First-principles data

DFT (PBE) gives orthorhombic intermetallic LuVFe5Al6 in Imm2 a lattice constant a of 4.946 Å, a lattice constant b of 8.630 Å and a lattice constant c of 8.571 Å.
r2SCAN meta-GGA predicts that orthorhombic tantalum zirconium germanide (TaZrGe2) in Cmmm (under 5 GPa) has a lattice constant a of 3.752 Å, a lattice constant b of 4.830 Å, a lattice constant c of 7.625 Å, a density of 10.03 g/cm³, a mean distance to the nearest neighbour of 2.653 Å and a mean distance from the Ta site to its 4 nearest neighbours of 2.632 Å.
DFT (PBEsol) gives hexagonal titanium tantalum silicide (TiTaSi2) in P-6m2 a lattice constant a of 2.907 Å, a lattice constant c of 8.261 Å, a density of 7.825 g/cm³, a mean distance to the nearest neighbour of 2.647 Å, a shortest distance from Ti to its first shell of neighbours of 2.633 Å and a longest distance from Ti to its first shell of neighbours of 2.908 Å.
DFT (PBE) predicts that monoclinic ordered Ge0.5Si0.5O2 in P21/c has a lattice constant a of 5.171 Å, a lattice constant b of 4.372 Å, a lattice constant c of 5.170 Å, a density of 5.137 g/cm³, a mean distance to the nearest neighbour of 1.797 Å and a β of the conventional cell of 114.3 °.
DFT (PBEsol) predicts that monoclinic ordered Sn0.25Ge0.75Te in C2/m (+0.8% uniaxial deformation along [001]) has a lattice constant a of 14.02 Å, a lattice constant b of 4.227 Å, a lattice constant c of 7.409 Å, a density of 6.513 g/cm³, a mean distance to the nearest neighbour of 2.952 Å and a shortest distance from Ge to its first shell of neighbours of 2.924 Å.
PBE+U predicts that rhombohedral lithium chromium manganese oxide (Li5Cr4MnO10) in R-3m has a lattice constant a of 2.978 Å and a lattice constant c of 72.77 Å.
rev-vdW-DF2 gives GaBS2 in P-6m2 (+1.2% biaxial strain in the (0001) plane) a lattice constant a of 3.326 Å, a lattice constant c of 14.70 Å, a density of 3.410 g/cm³, a mean distance to the nearest neighbour of 2.090 Å, a shortest distance from S to its first shell of neighbours of 2.087 Å and a longest distance from S to its first shell of neighbours of 2.276 Å.
r2SCAN meta-GGA gives orthorhombic MgSiAs2O8 in Amm2 (+1% uniaxial deformation along [010]) a lattice constant a of 5.790 Å, a lattice constant b of 6.459 Å, a lattice constant c of 7.207 Å, a density of 4.069 g/cm³, a mean distance to the nearest neighbour of 1.716 Å and a shortest distance from Si to its first shell of neighbours of 1.789 Å.
DFT (PBE) gives orthorhombic ordered TaAs0.5P0.5 in Imm2 a lattice constant a of 3.381 Å, a lattice constant b of 3.421 Å, a lattice constant c of 11.60 Å, a density of 11.58 g/cm³, a mean distance to the nearest neighbour of 2.561 Å and a shortest distance from Ta to its first shell of neighbours of 2.532 Å.
DFT (PBEsol) predicts that rhombohedral intermetallic MoIr in R-3m has a lattice constant a of 2.732 Å, a lattice constant c of 13.56 Å, a density of 16.37 g/cm³, a mean distance to the nearest neighbour of 2.732 Å, a shortest distance from Ir to its first shell of neighbours of 2.732 Å and a longest distance from Ir to its first shell of neighbours of 2.756 Å.
rev-vdW-DF2 gives rhombohedral tantalum bismuth bromide (TaBiBr) in R3m (under 1 GPa) a lattice constant a of 3.290 Å, a lattice constant c of 46.33 Å, a density of 10.78 g/cm³, a mean distance to the nearest neighbour of 2.852 Å and a mean distance from the Bi site to its 3 nearest neighbours of 3.022 Å.
DFT (PBE) predicts that orthorhombic Nb2ZrSi2Ge in Cmmm (under 15 GPa) has a lattice constant a of 3.602 Å, a lattice constant b of 4.556 Å, a lattice constant c of 11.33 Å, a density of 7.249 g/cm³, a mean distance to the nearest neighbour of 2.580 Å and a mean distance from the Nb site to its 12 nearest neighbours of 2.812 Å.
DFT (PBE) gives Li8NbO6 in R-3 a lattice constant a of 5.449 Å, a lattice constant c of 15.47 Å, a density of 3.061 g/cm³ and a mean distance to the nearest neighbour of 1.938 Å.
PBE+D3(BJ) predicts that WSeS in P-6m2 has a lattice constant a of 3.215 Å, a lattice constant c of 24.94 Å, a density of 8.771 g/cm³, a mean distance to the nearest neighbour of 2.462 Å, a shortest distance from Se to its first shell of neighbours of 2.525 Å and a longest distance from Se to its first shell of neighbours of 2.531 Å.
DFT (PBEsol) predicts that orthorhombic strontium zirconium tin oxide (Sr2ZrSnO6) in Amm2 has a lattice constant a of 8.150 Å, a lattice constant b of 5.806 Å, a lattice constant c of 5.815 Å, a density of 5.808 g/cm³, a mean distance to the nearest neighbour of 2.178 Å and a shortest distance from Sn to another atom of 2.017 Å.
DFT (PBE) gives monoclinic cobalt zinc oxide (CoZn5O6) in Cm (remark: not the ground state) a lattice constant a of 12.01 Å, a lattice constant b of 3.272 Å, a lattice constant c of 7.762 Å, a density of 5.428 g/cm³, a mean distance to the nearest neighbour of 1.993 Å and a β of the conventional cell of 104.9 °.
DFT (PBEsol) predicts that tetragonal ordered PbHf0.5Ti0.5O3 in P4/mmm has a lattice constant a of 4.035 Å, a lattice constant c of 7.985 Å, a density of 9.410 g/cm³, a mean distance to the nearest neighbour of 2.137 Å and a shortest distance from Pb to another atom of 2.772 Å.
DFT (PBEsol) predicts that monoclinic ordered PdNiGe0.5Si1.5 in Pm (under biaxial strain of -1% in the (001) plane) has a lattice constant a of 5.340 Å, a lattice constant b of 3.371 Å, a lattice constant c of 5.972 Å, a density of 7.524 g/cm³, a mean distance to the nearest neighbour of 2.340 Å and a shortest distance from Ge to its first shell of neighbours of 2.325 Å.
In the lab, unstrained SrLaGaO4 (K2NiF4 type, I4/mmm) shows a density of 6.388 g/cm³. DFT (PBEsol) gives tetragonal SrLaGaO4 (strontium lanthanum gallate) in I4mm (under biaxial strain of +1.5% in the (110) plane) a lattice constant a of 3.847 Å, a lattice constant c of 12.68 Å, a density of 6.379 g/cm³, a mean distance to the nearest neighbour of 2.124 Å, a shortest distance from O to its first shell of neighbours of 1.931 Å and a longest distance from O to its first shell of neighbours of 2.432 Å.
r2SCAN meta-GGA predicts that orthorhombic ordered Zr0.25Ti0.75O2 in Immm (under biaxial strain of +1% in the (001) plane) has a lattice constant a of 6.145 Å, a lattice constant b of 6.634 Å, a lattice constant c of 6.613 Å, a density of 4.469 g/cm³, a mean distance to the nearest neighbour of 1.977 Å and a shortest distance from Zr to its first shell of neighbours of 2.071 Å.
DFT (PBE) predicts that ZrTi3NbN5 in I4mm (-3% biaxial strain in the (001) plane) has a lattice constant a of 3.000 Å, a lattice constant c of 22.11 Å, a density of 6.639 g/cm³, a mean distance to the nearest neighbour of 2.104 Å, a shortest distance from Ti to its first shell of neighbours of 2.052 Å and a longest distance from Ti to its first shell of neighbours of 2.248 Å.
Experiment gives KYS2 (R-3m) a = 4.022, c = 21.884 Å (293 K, diffraction). DFT (PBE) predicts that rhombohedral potassium yttrium sulfide (KYS2) in R-3m has a lattice constant a of 4.053 Å, a lattice constant c of 22.08 Å, a density of 3.047 g/cm³, a mean distance to the nearest neighbour of 2.880 Å, a shortest distance from S to its first shell of neighbours of 2.771 Å and a longest distance from S to its first shell of neighbours of 2.771 Å.
Experiment gives LiMgN (Pnma) a = 7.159, b = 3.507, c = 5.014 Å (powder, on the paper's own axes). Experiment gives unstrained LiMgN (antifluorite type) a density of 2.41 g/cm³. DFT (PBEsol) predicts that LiMgN in Pnma (-3% biaxial strain in the (100) plane) has a lattice constant a of 7.270 Å, a lattice constant b of 3.376 Å, a lattice constant c of 4.840 Å, a density of 2.531 g/cm³, a mean distance to the nearest neighbour of 2.054 Å and a shortest distance from Mg to its first shell of neighbours of 2.085 Å.
DFT (PBE) predicts that trigonal titanium molybdenum nitride (TiMoN2) in P3m1 (under biaxial strain of +2.4% in the (0001) plane) has a lattice constant a of 2.958 Å, a lattice constant c of 21.70 Å, a density of 6.939 g/cm³, a mean distance to the nearest neighbour of 2.168 Å, a shortest distance from Mo to its first shell of neighbours of 2.199 Å and a longest distance from Mo to its first shell of neighbours of 2.227 Å.